ordered Sc0.5In0.5N, (010)-oriented slab, about 9 Å thick, with Y for the outermost Sc by PBEsol -> calculated energy gap 1.39 eV
Sr4SeS3 [Pm-3m] by PBE -> hole eff. mass (directional harmonic avg.) 0.497 m_0, Hill-averaged shear modulus G_H 30.92 GPa, Hill-averaged Young's modulus 75.95 GPa, highest Γ-point phonon frequency of the simulation cell 193.5 1/cm, energy of mixing ΔE_mix (reference states: SrS and SrSe, both in space group Fm-3m) 11.13 meV/atom, Hill-averaged Poisson ratio 0.228
GeSb2Te4 (GST-124) [R3m, no. 160] by MACE-MPA-0 (machine-learned potential) (remark: doubtful: it includes the strain energy of another functional's geometry) -> formation energy from the elements -0.14 eV/atom [experiment: GeSb2Te4 (phase not stated): formation enthalpy = -92 kJ/mol]
Li2CdSnS4 [Pmn21] by PBEsol -> a-axis length 7.941 Å, unit-cell parameter b 6.935 Å, unit-cell edge length c 6.492 Å, theoretical density 3.467 g/cc, average nearest-neighbour interatomic distance 2.413 Å, average distance between Sn and its 4 nearest neighbours 2.406 Å [experiment: a = 7.955, b = 6.968, c = 6.489 Å (single crystal, 295 K, single-crystal X-ray diffraction, on the paper's own axes)]
Cu2Se (dicopper selenide) [Cmcm, no. 63], Se-site As (As_Se), 25% As by PBE -> near-Fermi-level density of states (DOS, window half-width ≈ 0.4 eV) 0.190 states/eV per atom
Ge3Si7 [P1] by WC (remark: doubtful) -> calculated maximum bandgap in the neighbourhood of the Fermi energy 0.405 eV, calculated E_LUMO − E_HOMO 0.405 eV [experiment: Si0.7Ge0.3 (alloy, amorphous): optical gap = 1.5 eV (film, hydrogenated (a-SiGe:H), Tauc plot)]
MgGe5O6 [Pmm2, no. 25] by r2SCAN -> hole eff. mass (directional harmonic avg.) 0.918 m_0
Ga5AlAs4Sb2 [P1, no. 1], neutral As vacancy defect (Vac_As) (site 2 of 4), 24-atom cell, from the pure elements by r2SCAN -> formation enthalpy 2.85 eV
CdZn4Se5 [I-4m2], (100) surface, 8.2 Å film by PBEsol -> electron affinity 4.01 eV
yttrium zirconate pyrochlore by PBE (remark: doubtful) -> formation energy from the elements -3.50 eV/atom [experiment: Y2Zr2O7 (Fm-3m): formation enthalpy = -985.18 kcal/mol (298 K)]
SbAsO5 [C2/c, no. 15] by PBE (remark: doubtful) -> hole eff. mass (directional harmonic avg.) 2.402 m_0
InGaSSe [P3m1, no. 156], free-standing 2D crystal, 2 layers by LDA -> electron band mass 0.16 m_0
(11-20)-oriented In2GaSbAs2 surface [P3m1, no. 156], 6.5 Å film by PW91 -> electron affinity 4.43 eV
Fe3PtNi2 intermetallic [Cmmm, no. 65], (100) facet, 5.5 Å film by PBE -> surface energy σ 2.23 J m⁻²
PdNiGeSi [Pmc21] by PBEsol -> formation energy from the elements -0.50 eV/atom
silver indium gallium selenide (Ag2InGaSe4) [I-4, no. 82], (100) facet, 12.0 Å film by HSE06@PBE -> ionization energy 6.32 eV
In3GaTe2Se2 [P3m1, no. 156], neutral Ga vacancy defect (Vac_Ga), 32-atom cell, from the pure elements by PET-OMat-S+D3(BJ) (machine-learned potential) -> formation enthalpy 1.76 eV
ordered Sn0.2Si0.8C [I-4, no. 82], neutral C vacancy defect (Vac_C) (next to 3 Si and 1 Sn), 30-atom cell, from the pure elements by r2SCAN (remark: doubtful: it includes the strain energy of another functional's geometry) -> formation enthalpy 3.85 eV
InSb3Te6 [Cm, no. 8], neutral Sb vacancy defect (Vac_Sb) (site 3 of 3), 30-atom cell, from the pure elements by SevenNet-0 (machine-learned potential) (remark: doubtful: it includes the strain energy of another functional's geometry) -> formation enthalpy 0.90 eV
CaHgBi intermetallic [F-43m, no. 216], Hg-site Cd (Cd_Hg), 1 in 8 by vdW-DF -> near-Fermi-level density of states (DOS, window half-width ≈ 0.4 eV) 0.534 states/eV per atom
BiSb3Te6 [Pm, no. 6] by PET-OMat-S+D3(BJ) (machine-learned potential) -> Hill-averaged shear modulus G_H 15.90 GPa, Hill-averaged Young's modulus 40.52 GPa, highest Γ-point phonon frequency of the simulation cell 158.6 1/cm, Hill-averaged Poisson ratio 0.275, polycrystalline longitudinal elastic wave velocity v_l 2.732 km s⁻¹, polycrystalline transverse sound velocity 1.523 km s⁻¹ [experiment: BiSb3Te6 (alloy, R-3m): shear modulus = 20 GPa (ultrasonic pulse-echo); Bi0.5Sb1.5Te3 (alloy, R-3m): Young's modulus = 40.1 GPa (polycrystal, mechanically alloyed, spark plasma sintered, nanoindentation), Poisson's ratio = 0.24 (polycrystal, zone melted, parallel to growth direction)]
Na4O12I3Br [R3, no. 146] by PBEsol -> theoretical density 4.002 g/cc, average nearest-neighbour interatomic distance 1.910 Å, a-axis length 9.542 Å, unit-cell edge length c 11.75 Å, average distance between Br and its 3 nearest neighbours 1.688 Å, average distance between I and its 3 nearest neighbours 1.830 Å
HfSn4S7Se3 [P1, no. 1], Se-site Te (Te_Se) (site 1 of 3), 1 in 6 by r²SCAN+rVV10 -> calculated maximum bandgap in the neighbourhood of the Fermi energy 0.539 eV, calculated E_LUMO − E_HOMO 0.539 eV
(100)-oriented CsCNS surface [Pnma, no. 62], 4.1 Å film by r2SCAN -> electron affinity 1.12 eV
Sc2InN3 [P-3m1], Zn substituting for In, 1 in 6 by SevenNet-l3i5 (machine-learned potential) -> ΔE_sub 0.24 eV
PtTe2, Bi substituting for Pt in a sheet, 1 in 12 by PBE -> electron affinity 4.73 eV
(001)-oriented bcc indium metal surface, 11.2 Å film by LDA (remark: doubtful: it includes the strain energy of another functional's geometry) -> surface energy σ 0.60 J m⁻² [experiment: In (I4/mmm): mean surface energy = 0.63 J/m² (generally measured just below melting point)]
hcp Co [P63/mmc], (0001) surface, 10.1 Å film by MEAM (force field) -> surface energy σ 2.10 J m⁻² [experiment: Co (β (HCP), P63/mmc): mean surface energy = 2.1 J/m²]
4H-stannic sulfide, free-standing 2D crystal, 1 layer by PBE+D3 -> cleavage energy E_cl 0.32 J m⁻²
InScO3 [R32] by PW91 -> formation energy from the elements -2.68 eV/atom
AlTaO4 (aluminum orthotantalate) [C2/m, no. 12], (001) facet, 6.2 Å film by r2SCAN -> ionization energy 7.14 eV
(11-20)-oriented Ga3AsSb2 surface [P3m1, no. 156], 8.6 Å film by PBE -> electron affinity 3.98 eV